Calculated properties

Ba2LaAsO6 (C2/m) was studied in r2SCAN+D3(BJ)-ATM, where its εs equals 22.5.
Within HSE06, Hf2CuSn (P4/mmm) is found to have a θD^el of 250.0 K.
Cu3Ga (I4/mmm) was studied in r2SCAN, where its E_form equals -0.10 eV/atom.
LaLuZrGa2 (F222) was studied in HSE06, where its average volume per atom equals 25.2 Å^3/atom.
Al3Ga2NPAs3 (Cm) was studied in GFN1-xTB (tight binding), where its Hill shear modulus equals 32.94 GPa, its E_VRH equals 84.81 GPa, its maximum phonon frequency at Γ (simulation cell) equals 484.4 cm-1, its energy of mixing ΔE_mix (reference states: Ga5NPAs3 and Al5NPAs3, both in space group Cm) equals -15.84 meV/atom, its Voigt-Reuss-Hill Poisson ratio ν_VRH equals 0.287 and its empirically estimated Vickers hardness equals 4.974 GPa.
CsTaOBrCl3 (P1) was studied in r2SCAN, where its computed minimum vertical band gap equals 2.981 eV.
Within PBEsol, InAuNiSn (P3m1) (-0.75% biaxial strain in the (11-20) plane) is found to have an average volume per atom of 19.1 Å^3/atom.
LaLuY2O6 (Pm) (+0.5% uniaxial strain parallel to [100]) was studied in r2SCAN (remark: without LO-TO splitting), where its highest phonon wavenumber at q = 0 (without LO–TO splitting) equals 585 cm-1.
Within PBEsol, Nb2Ni2GeSi (P4mm) is found to have a bulk resistivity at room temperature of 27.7 μΩ cm.
Within PBEsol, chalcopyrite copper indium sulfide (I-42d) is found to have a minimum optical phonon frequency ω_min at the Γ point (imaginary modes negative) of 72.39 cm-1, a lattice thermal conductivity (κxx + κyy + κzz)/3 at 300 K of 11.65 W/(m·K), a lattice contribution to the thermal conductivity normal to the c axis at 300 K of 11.58 W/(m·K), a c-axis κ_lat at 300 K of 11.81 W/(m·K) and a κl,avg (300 K, no isotope scattering) of 11.72 W/(m·K). Experimentally, it has a thermal conductivity of 0.037 W/(cm K) (chalcopyrite).
Hf2CdC (R3m) was studied in HSE06, where its density of states within about 0.2 eV of the Fermi energy equals 0.394 states/eV per atom and its average vF equals 4.912 10⁵ m/s.
Within r2SCAN+SOC, RbNaHgF6 (P312) is found to have a density of states within about 0.2 eV of the Fermi energy of 1.223 states/eV per atom.
LaPtZn (P63/mmc) was studied in HSE06, where its computed energy gap equals 0.00 eV.
Within PBEsol, CsKHgTe (F-43m) is found to have an E_form of -0.72 eV/atom.
Within HSE03+SOC, strontium pyrotantalate (C2/m) (at the lattice parameters of Ca2Ta2O7) is found to have a computed energy gap of 6.01 eV. Measurements on unstrained Sr2Ta2O7 (Cmcm) find a band gap of 4.6 eV.
Within SevenNet-0 (machine-learned potential), K3RbZnAs2 (R3m) (remark: without LO-TO splitting) is found to have a highest phonon wavenumber at q = 0 (without LO–TO splitting) of 318 cm-1.